Task: estimate the SCAN result for Cr2TaNbO8 in Imm2.
Answer: maximum local spin moment 2.802 μ_B

Experiment gives Cu2MnSnS4 (I-42m) an ordered moment of 4.28 μB (for Mn, at 2 K, by neutron diffraction, on a single crystal).
Task: estimate the PBEsol result for Cu2MnSnS4 in I-42m (fixed Cu2MnSnSe4 cell).
Answer: maximum local spin moment 4.122 μ_B

Q: What does PBE+U give for NaVF5 in Pnma?
A: The maximum local spin moment is 1.000 μ_B.

Q: What does LDA give for MoVS3Te in P3m1?
A: The maximum local spin moment is 0.001 μ_B.

Q: What does PBE give for VCo4Ge2 in P4_2/mnm?
A: The maximum local spin moment is 1.600 μ_B.

Q: What does PBEsol give for CdMnSSe in Cm (under biaxial strain of -0.5% in the (001) plane)?
A: The maximum local spin moment is 4.091 μ_B, the strain-induced change in total energy is 0.273 meV/atom and the mean biaxial stress (tension positive) is -0.327 GPa.

Task: estimate the HSE06 result for 1T-VTe2.
Answer: maximum local spin moment 1.794 μ_B

Q: What does PBE give for Ba4AlFeNb2O12 in Amm2 (under uniaxial strain of +4.5% in the [010] direction)?
A: The maximum local spin moment is 3.901 μ_B, the strain-induced change in total energy is 15.18 meV/atom and the tension-positive uniaxial stress is 7.636 GPa.

When unstrained CrI2 (Cmc21) is measured, the ordered moment is 2.95 μB (for Cr, 8 K, time-of-flight neutron powder diffraction).
Task: estimate the HSE06 result for CrI2 in P2_1 (under biaxial strain of +3% in the (010) plane).
Answer: maximum local spin moment 3.827 μ_B

Q: What does PBE+U give for Ag2V9O19 in C2/m?
A: The maximum local spin moment is 1.240 μ_B.

Task: estimate the r2SCAN result for Rb2FeP2O7 in P-421m.
Answer: maximum local spin moment 3.630 μ_B

Task: estimate the PW91 result for GdNaInHg in P4/nmm.
Answer: maximum local spin moment 6.953 μ_B

Task: estimate the HSE06 result for Mn2SSe in C222 (strained +3.38% in shear between [001] and [100]).
Answer: maximum local spin moment 4.396 μ_B

Task: estimate the revPBE result for HgMn2SeTe2 in P3m1 (remark: not the ground state).
Answer: maximum local spin moment 4.287 μ_B

Task: estimate the rSCAN result for a sheet of ScFeCl6.
Answer: maximum local spin moment 3.953 μ_B

Q: What does PBE+U give for Li4MnTeO6 in C2?
A: The maximum local spin moment is 4.590 μ_B.

Task: estimate the PBE result for spinel MnIn2O4 (under biaxial strain of +0.75% in the (001) plane).
Answer: maximum local spin moment 4.001 μ_B, strain-induced change in total energy 0.778 meV/atom and mean biaxial stress (tension positive) 1.243 GPa

When unstrained Sr2Mn2O5 (Pbam) is measured, the ordered moment is 3.44 μB (for Mn, 20 K, neutron powder diffraction).
Task: estimate the r2SCAN result for Sr2Mn2O5 in Pbam (under biaxial strain of +0.75% in the (010) plane) (remark: not the ground state).
Answer: maximum local spin moment 3.643 μ_B, strain-induced change in total energy 0.871 meV/atom and mean biaxial stress (tension positive) 1.727 GPa

Q: What does BLYP give for NiV2O6 in P-1 (under uniaxial strain of +2% in the [001] direction)?
A: The maximum local spin moment is 1.410 μ_B.

Task: estimate the revPBE result for Na4RuO4 in I4/m.
Answer: maximum local spin moment 0.957 μ_B

Task: estimate the r2SCAN result for Mn2BiCl in P-6m2.
Answer: maximum local spin moment 4.259 μ_B

Q: What does r2SCAN give for Li3Mn5Tl4O12 in C2/m?
A: The maximum local spin moment is 4.450 μ_B.

Task: estimate the PBE result for NiAs-type MnSe in P63/mmc.
Answer: maximum local spin moment 3.939 μ_B

Task: estimate the PBEsol result for Rb3CrBr6 in I4/mmm (under 4 GPa pressure).
Answer: maximum local spin moment 2.663 μ_B